Simulation summary

Task: estimate the r²SCAN result for intermetallic GaAlBi2 (R3m, rhombohedral).
Answer: cell volume per atom 32 Å³ per atom

Q: What does HSE06 give for intermetallic CaLu3 (P-6m2, hexagonal)?
A: The computed energy band gap is 0.0 eV.

Q: What does PBEsol give for YSc4InN6 (yttrium scandium indium nitride) (P3m1, trigonal)?
A: The K0 is 199 GPa.

Q: What does r²SCAN+D4 give for BaHBrCl (Pm) (+1% biaxial strain in the (001) plane, other dimensions held) (remark: without LO-TO splitting)?
A: The ω_max(Γ) is 4341 cm⁻¹.

Q: What does rVV10 give for CsCl-type strontium monotelluride?
A: The computed minimum direct band gap is 0.374 eV.
Experiment gives SrTe (Fm-3m) a smallest direct gap of 3.6 eV (optical spectroscopy).

Q: What does TM give for Zn2SSe (P-4m2, tetragonal)?
A: The cell volume per atom is 21 Å³ per atom.

Task: estimate the PBEsol result for Mg3ZrTi2N6 (magnesium zirconium titanium nitride) (C2/m, monoclinic).
Answer: polycrystalline longitudinal sound velocity 9.286 km s⁻¹, transverse acoustic velocity vT in polycrystalline form 5.655 km s⁻¹ and θD from the mean sound velocity 856.3 K

Q: What does GW (G0W0 from r²SCAN) give for Na2In3Br5 (C2/m)?
A: The computed minimum direct band gap is 3.271 eV.

Q: What does N12 give for intermetallic MgAu2Al (Fm-3m, cubic)?
A: The cell volume per atom is 17 Å³ per atom.

Q: What does r²SCAN give for Y6BiO12 (yttrium bismuth oxide) (R-3, rhombohedral) ([0001] axis strained by -2.4%, remaining dimensions unchanged)?
A: The mean nearest-neighbour (NN) spacing is 2.167 Å, the min. Bi–1NN distance is 2.092 Å and the maximum distance from Bi to its first-shell neighbors is 2.092 Å.

Task: estimate the HISS result for copper(I) dicyanamide (Cmcm, orthorhombic) (biaxially strained by +2% in the (010) plane).
Answer: computed energy band gap 4.4 eV

Q: What does r²SCAN give for chalcopyrite ZnGeAs2 (I-42d) (-3% uniaxial strain along [100]) (remark: without LO-TO splitting)?
A: The ω_max(Γ) is 274 cm⁻¹.
Experimentally, unstrained ZnGeAs2 (I-42d) has a highest zone-centre phonon of 276 cm⁻¹ (room-temperature micro-Raman).

Q: What does r²SCAN give for Hf3N (P6322)?
A: The minimum optical phonon frequency ω_min at the Γ point (imaginary modes negative) is 87.50 cm⁻¹.

Task: estimate the r²SCAN+rVV10 result for L12 FePd3 (Pm-3m).
Answer: cell volume per atom 14 Å³ per atom

Task: estimate the PBEsol result for gupeiite (triiron silicide) (under uniaxial strain of -1.6% in the [001] direction).
Answer: minimum optical phonon frequency ω_min at the Γ point (imaginary modes negative) 265.4 cm⁻¹

Task: estimate the TM result for RbNaMgO2 (rubidium sodium magnesium oxide) (C2/c, monoclinic) (+3% biaxial strain in (001), no Poisson relaxation).
Answer: strain energy 10.24 meV atom⁻¹ and mean biaxial stress (tension positive) 3.305 GPa

Q: What does HSE06 give for Ba2SrCd2 (P-3m1)?
A: The electronic density of states near the Fermi level (within about 0.2 eV) is 1.005 states/eV per atom, the Hill shear modulus is 8.39 GPa, the VRH Young's modulus is 21.03 GPa, the second-order elastic constant C11 is 26.08 GPa, the second-order elastic constant C12 is 10.14 GPa and the second-order elastic constant C13 is 8.95 GPa.

Q: What does r²SCAN give for In2CuO4 (indium copper oxide) (P4/ncc, tetragonal) (lattice parameters set to Bi2CuO4 values)?
A: The minimum optical phonon frequency ω_min at the Γ point (imaginary modes negative) is 30.92 cm⁻¹.

Task: estimate the PBEsol result for NaLaRuH6 (sodium lanthanum ruthenium hydride) (F-43m, cubic).
Answer: formation energy from the elements -0.5 eV atom⁻¹

Task: estimate the PBEsol result for intermetallic Ag3TiAl4 (P4/mmm, tetragonal).
Answer: electronic density of states near the Fermi level (within about 0.2 eV) 0.436 states/eV per atom

Task: estimate the r²SCAN result for Zn2Li2RbCsO4 (C222, orthorhombic) (under uniaxial strain of +1% in the [001] direction).
Answer: lattice parameter a 4.980 Å, b 11.72 Å, unit cell dimension c 5.039 Å, D_calc 4.822 g/cm^3, mean nearest-neighbour (NN) spacing 2.234 Å and min. Cs–1NN distance 3.204 Å

Task: estimate the HSE06+D3 result for NBrCl (P-1, triclinic) (biaxially strained by +2.4% in the (100) plane).
Answer: computed energy band gap 3.2 eV

Q: What does r²SCAN give for Sr2Hf3O8 (C2/m)?
A: The static dielectric constant κ is 14.

Task: estimate the r²SCAN result for BaNiSnGe2 (barium nickel tin germanide) (I4mm, tetragonal).
Answer: ab-plane electron-phonon resistivity at 300 K 15.82 μΩ cm, e-ph resistivity at 300 K (I ∥ c) 28.27 μΩ cm, λ 0.361 and electronic mean free path at T = 300 K 9.188 nm